{"compound": "KBa2BiO", "space_group": "P2/m", "system": "S substituting for O, 1 in 6", "method": "HSE06", "calculated largest eigenvalue gap in the neighborhood of the Fermi level [eV]": 0.773, "calculated ε(lowest unoccupied) − ε(highest occupied) [eV]": 0.773}
{"compound": "tetragonal Sr₂Cu₂ZnO₂Se₂ (100)", "space_group": "I4/mmm, #139", "system": "6.0 Å thick film", "method": "HSE06", "calculated VBM–CBM gap [eV]": 1.20, "measured": "bulk Sr2Cu2ZnO2Se2 (I4/mmm): band gap 2.16 eV (powder, diffuse reflectance)"}
{"compound": "monoclinic Fe₅Co₂Ni", "space_group": "Pm, #6", "method": "HSE12s", "electronic DOS in a window of about ±0.4 eV centered on the Fermi energy [states/eV per atom]": 0.286, "spin polarization around the Fermi energy [%]": -22.41, "largest atomic spin magnetic moment [μB]": 3.263}
{"compound": "orthorhombic AgCu₅", "space_group": "Cmmm, #65", "method": "LDA", "remark": "doubtful: it includes the strain energy of another functional's geometry", "ΔE_f [eV atom⁻¹]": 0.09}
{"compound": "Ba5P4", "space_group": "Cmce", "system": "(001) surface, 8.3 Å film", "method": "r2SCAN", "calculated minimum direct band gap [eV]": 1.205}
{"compound": "SrZrO3", "space_group": "C2/c", "system": "(001) surface, 11.1 Å film", "method": "HSE12", "remark": "doubtful: it includes the strain energy of another functional's geometry", "surface energy [J/m²]": 1.02}
{"compound": "tetragonal Co₄Ni (110)", "space_group": "I4/m, #87", "system": "3.9 Å thick film", "method": "PBEsol+SOC", "magnetic moment per atom [Bohr magnetons per atom]": 1.59}
{"compound": "tetragonal Ag₃CuAl₂", "space_group": "P4mm, #99", "method": "PBEsol", "V/N [Å^3/atom]": 15.2}
{"compound": "tetragonal Ta₅NbRh₂", "space_group": "P4̄m2, #115", "system": "neutral missing tantalum atom (V_Ta) (site 2 of 2), 32-atom supercell, referenced to the pure elements", "method": "BEEF-vdW", "remark": "doubtful: it includes the strain energy of another functional's geometry", "defect formation energy [eV]": 3.01}
{"compound": "trigonal CsRhSe₂", "space_group": "P3̄m1, #164", "method": "HISS", "calculated VBM–CBM gap [eV]": 2.25}
{"compound": "W2BC2", "space_group": "Imm2", "method": "RPA@r2SCAN", "remark": "doubtful: the cell and its end members may not have kept one structure", "ΔE_mix vs. Imm2 W₂B₃ and Imm2 W₂C₃ [meV atom⁻¹]": 43.15}
{"compound": "tetragonal YIrSi₃", "space_group": "I4mm, #107", "method": "rMS-RPBEl", "electronic DOS in a window of about ±0.4 eV centered on the Fermi energy [states/eV per atom]": 0.283}